First-principles data

With LDA, we obtain for Cu2MgO4 (space group P-1, no. 2) a crystallographic density Dx of 4.76 g/cc.

Calculations on ScVSi (space group Pnma) with PBE yield a mean atomic volume of 16.5 Å³/atom.

With r²SCAN+rVV10, we obtain for CsIrF4 (space group P4/mbm) a calculated Eg of 1.24 eV.

With r²SCAN0, we obtain for LiBeCl3 (space group C222_1, no. 20) a calculated smallest direct gap of 8.93 eV, a crystallographic density Dx of 1.90 g/cc and an energy relative to competing phases of 10 meV atom⁻¹.

Calculations on BaGd2ZnS5 (space group I4/mcm, no. 140) with PBE yield a magnetization M of 0.00 μB/atom.

With PBE, we obtain for Fe3CoPt2 (space group P4/mmm, no. 123) a crystallographic density Dx of 12.97 g/cc, an energy relative to competing phases of 29 meV atom⁻¹, a cohesive energy per atom of 5.29 eV/atom and a N(EF) of 0.75 per eV per atom.

With r²SCAN+U, we obtain for K2CoPdF6 (space group R32, no. 155) an enthalpy of formation of -2.41 eV/atom.

Calculations on Sr2CrTaO6 (space group I4/m) with r2SCAN yield a mean atomic volume of 12.2 Å³/atom.

With r²SCAN+rVV10, we obtain for PbSnS2 (space group Pmn21) a crystallographic density Dx of 6.38 g/cc, an energy relative to competing phases of 13 meV atom⁻¹ and a cohesive energy per atom of 3.77 eV/atom. As measured, PbSnS2 (teallite, Pnma) has a density of 6.48 g/cm³ (from X-ray cell).

Calculations on PdSnF6 (space group R-3) with HSE06 yield a magnetization M of 0.00 μB/atom.

Calculations on LaI (lanthanum monoiodide) (space group R-3m, no. 166) with r2SCAN yield a crystallographic density Dx of 5.15 g/cc, a cohesive energy per atom of 3.78 eV/atom and a N(EF) of 0.26 per eV per atom.

With r2SCAN, we obtain for NaMnSi (space group P4/nmm, no. 129) a crystallographic density Dx of 2.92 g/cc, a cohesive energy per atom of 3.08 eV/atom and a N(EF) of 0.365 per eV per atom.

With r2SCAN, we obtain for LiRhPtZn (space group F-43m, no. 216) a mean atomic volume of 13.1 Å³/atom.

With PBEsol+DMFT at 600 K with a fixed double counting, we obtain for inverse Heusler Fe2NiSi (double counting: fixed, kelvin: 600) a magnetic-ion character at the poorer band edge in DMFT, set to 0 if gapless or if a wide band determines the gap of 0.0 %.

With r2SCAN, we obtain for AuSnF8 (space group C2/c, no. 15) a mean atomic volume of 14.1 Å³/atom.

With DD-r²SCANH with spin-orbit coupling, we obtain for Tl2Cu2HfTe4 (space group C222, no. 21) a calculated Eg of 1.00 eV.

Calculations on CuSnF7 (space group I4mm) with r2SCAN yield an enthalpy of formation of -2.08 eV/atom.

With r²SCAN+U, we obtain for MnFeRe2O8 (space group P-1, no. 2) an enthalpy of formation of -1.83 eV/atom.

With r²SCAN+rVV10, we obtain for SnCl2 (tin dichloride) (space group P31m, no. 157) a calculated Eg of 2.66 eV. In the lab, SnCl2 (Pnma) shows a band gap of 3.9 eV (300 K, diffuse reflectance).

Calculations on K2Mg(CO3)2 (dipotassium magnesium dicarbonate) (space group R-3m, no. 166) (spin-restricted) with r2SCAN yield a shear modulus of 28 GPa and an E of 73 GPa.

With r²SCAN+U+rVV10, we obtain for ScTi5Cl12 (space group P1, no. 1) a mean atomic volume of 22.7 Å³/atom.

Calculations on Ti2OsIr (space group Fm-3m, no. 225) (spin-restricted) with r2SCAN yield an enthalpy of formation of -0.83 eV/atom.

Calculations on NaAu(CN)2 (space group R-3m, no. 166) with r²SCANh yield a mean atomic volume of 16.9 Å³/atom.

Calculations on LiPd2F6 (space group P42nm) with r2SCAN yield an enthalpy of formation of -1.82 eV/atom.

With r²SCAN+rVV10, we obtain for RbClO4 (rubidium perchlorate) (space group P-3m1, no. 164) an enthalpy of formation of -0.73 eV/atom. When RbClO4 (Pnma) is measured, the formation enthalpy is -437 kJ/mol, or -0.755 eV per atom (at 298 K).

With r2SCAN, we obtain for GdMgGa (space group P-62m, no. 189) a mean atomic volume of 23.0 Å³/atom.

With r2SCAN, we obtain for Hf3Ni3Zn3H2 (space group P-62m, no. 189) a magnetization M of 0.00 μB/atom.

With HSE06, we obtain for AgMn2FeSe4 (space group I-4, no. 82) a calculated Eg of 1.47 eV.

Calculations on B2 MgAu (space group Pm-3m) with PBE yield a mean atomic volume of 18.1 Å³/atom. In experiments on it, the volume is 17.31 Å³/atom (diffraction).

With r2SCAN, we obtain for Ca3SiH2 (space group Cmcm, no. 63) a crystallographic density Dx of 2.05 g/cc, an energy relative to competing phases of 25 meV atom⁻¹ and a cohesive energy per atom of 3.18 eV/atom.

Calculations on La2PtN2 (space group I4/mmm, no. 139) with HSE06 yield a calculated smallest direct gap of 0.19 eV and a crystallographic density Dx of 9.39 g/cc.

With LDA, we obtain for La5Sb3As (space group P6_3/mcm, no. 193) a magnetization M of 0.00 μB/atom.